{"compound": "YTi0.5V0.5O3", "space_group": "Pnma", "system": "chemically disordered alloy", "method": "HSE06", "calculated electronic band gap [eV]": 1.1}
{"compound": "Ru2HfSi", "space_group": "Fm-3m", "system": "germanium substitutional on silicon (Ge_Si), Δμ at the growth limit of lowest defect ΔH_f", "method": "r2SCAN with HSE06 band edges", "formation energy E_f of the defect with charge 0 for a Fermi level at the top of the valence band [eV]": -0.06}
{"compound": "WMoSe4", "space_group": "P-6m2", "method": "r2SCAN+rVV10", "calculated electronic band gap [eV]": 1.0, "measured": "Mo0.5W0.5Se2 (monolayer, P63/mmc): optical gap = 1.63 eV (monolayer, 12 K, photoluminescence)"}
{"compound": "alpha-Co(dca)2(100) slab", "system": "terminated by N (out of 3 N) over half a layer of C, 2 N (out of 3 N) and Co", "method": "r²SCAN", "E_surf [J/m²]": 0.2}
{"compound": "LaCuZnP2(10-12) slab", "space_group": "P3m1", "system": "terminated by P over LaCu, from the bulk band edges", "method": "r²SCAN", "E_vac − E_VBM [eV]": 3.7}
{"compound": "ScWN3(11-20) slab", "space_group": "R3c", "system": "terminated by half a layer of N over half a layer of N and N, from the bulk band edges", "method": "r²SCAN", "E_vac − E_VBM [eV]": 6.5}
{"compound": "cooperite (platinous sulfide)", "system": "(100) facet, terminated by half a layer of PtS2 over Pt", "method": "r²SCAN", "offset of occupied surface levels above the VB edge [eV]": 0.16, "directionally averaged tensile surface stress [N/m]": -0.1}
{"compound": "Al2Si2O7", "space_group": "C2/c", "system": "silicon monovacancy (V_Si)", "method": "r2SCAN with HSE06 band edges", "remark": "further charges may be stable", "(2+/1+) charge transition level above the VBM [eV]": 1.35, "(2+/1+) charge transition level below the CBM [eV]": 5.83, "(1+/0) charge transition level above the VBM [eV]": 1.91, "(1+/0) charge transition level below the CBM [eV]": 5.28, "(0/2-) charge transition level above the VBM [eV]": 3.12, "(0/2-) charge transition level below the CBM [eV]": 4.06}
{"compound": "NbRuSi", "space_group": "Ima2", "method": "r²SCAN", "average volume per atom [Å^3/atom]": 15}
{"compound": "SrVO3(001) slab", "space_group": "P21/m", "system": "terminated by O over Sr, from the bulk band edges", "method": "HSE06", "EA [eV]": 2.1}
{"compound": "Gd3CuO6(01-1) slab", "space_group": "P-1", "system": "terminated by half a layer of CuO2 over GdO, from the bulk band edges", "method": "r²SCAN", "EA [eV]": 5.1}
{"compound": "ZrRuRhAl(100) slab", "space_group": "F-43m", "system": "terminated by RuRh over ZrAl and, on the other side, terminated by ZrAl over RuRh", "method": "r²SCAN", "surface energy γ̄ (mean of top and bottom surfaces) [J/m²]": 2.76, "tensile surface stress averaged over both faces and all in-plane directions [N/m]": 3.2}